WVS2Se2 (P-6m2) was studied in PBE+D3(BJ), where its calculated density equals 6.920 g/cc, its average nearest-neighbor distance equals 2.440 Å, its lattice parameter a equals 3.207 Å, its c equals 12.31 Å and its average nearest-neighbor distance at the 6-coordinate V site equals 2.461 Å.
TaCrN2 (P-6, hexagonal) was studied in GGA-PBE, where its calculated density equals 10.50 g/cc, its average nearest-neighbor distance equals 2.043 Å, its lattice parameter a equals 5.067 Å, its c equals 5.570 Å and its average nearest-neighbor distance at the 6-coordinate Cr site equals 2.070 Å.
B2 ruthenium monoaluminide (Pm-3m, cubic) was studied in GGA-PBE, where its calculated density equals 7.844 g/cc, its average nearest-neighbor distance equals 2.602 Å, its lattice parameter a equals 3.004 Å and its average nearest-neighbor distance at the 12-coordinate Al site equals 2.736 Å. In the lab, it shows a density of 7.95 g/cm³ (B2) and a = 2.992 Å (quoted from Fleischer et al.).
CoCu2Al3 (P4/mmm, tetragonal) was studied in GGA-PBEsol, where its calculated density equals 5.985 g/cc, its average nearest-neighbor distance equals 2.503 Å, its lattice parameter a equals 2.886 Å, its c equals 8.890 Å and its average nearest-neighbor distance at the 14-coordinate Co site equals 2.640 Å.
hafnium(IV) silicate (HfSiO4) (P21/c, monoclinic) was studied in r²SCAN, where its calculated density equals 7.564 g/cc, its average nearest-neighbor distance equals 1.823 Å, its lattice parameter a equals 5.296 Å, its unit cell dimension b equals 4.544 Å, its c equals 5.282 Å and its conventional-cell β equals 110.8 °. Experiment gives HfSiO4 (tetragonal, I41/amd) a density of 7 g/cm³ (298 K).
B6AlSb7 (Cm, monoclinic) was studied in GGA-PBE, where its calculated density equals 5.631 g/cc, its average nearest-neighbor distance equals 2.316 Å, its lattice parameter a equals 16.75 Å, its unit cell dimension b equals 3.816 Å, its c equals 9.398 Å and its conventional-cell β equals 112.1 °.
Within r²SCAN, AlV2O4 (Fd-3m, cubic) (started as Imma) (remark: not the ground state) is found to have a calculated density of 4.494 g/cc, an average nearest-neighbor distance of 1.871 Å and a lattice parameter a of 8.292 Å. Experimentally, AlV2O4 (Fd-3m) has a = 8.192 Å (diffraction).
Within r²SCAN, hafnium monosilicide (HfSi) (Cmmm, orthorhombic) is found to have a calculated density of 9.817 g/cc, an average nearest-neighbor distance of 2.702 Å, a lattice parameter a of 3.867 Å, a unit cell dimension b of 4.788 Å, a c of 3.774 Å and an average nearest-neighbor distance at the 12-coordinate Hf site of 2.943 Å. In experiments on HfSi (FeB type, Pnma), the density is 10.27 g/cm³.
Within GGA-PBE, Sc2GaN3 (Immm) is found to have a calculated density of 5.061 g/cc, an average nearest-neighbor distance of 2.193 Å, a lattice parameter a of 3.143 Å, a unit cell dimension b of 4.515 Å, a c of 9.324 Å and an average nearest-neighbor distance at the 6-coordinate Ga site of 2.207 Å.
Within GGA-PBEsol, PdPtNi6 (Pmm2, orthorhombic) (spins alternating (100) planes) is found to have a calculated density of 11.75 g/cc and an average nearest-neighbor distance of 2.487 Å.
Within PBE+D3(BJ), cinnabar-type mercury(II) selenide is found to have a calculated density of 8.986 g/cc, an average nearest-neighbor distance of 2.554 Å, a lattice parameter a of 4.280 Å, a c of 9.769 Å and a min. NN distance for Hg of 2.554 Å. When HgSe (sphalerite, F-43m) is measured, the density is 8.25 g/cm³.
MnPb (P213) was studied in GGA-PBE (remark: not the ground state), where its calculated density equals 10.06 g/cc, its average nearest-neighbor distance equals 2.920 Å, its lattice parameter a equals 5.573 Å and its average nearest-neighbor distance at the 13-coordinate Pb site equals 3.202 Å.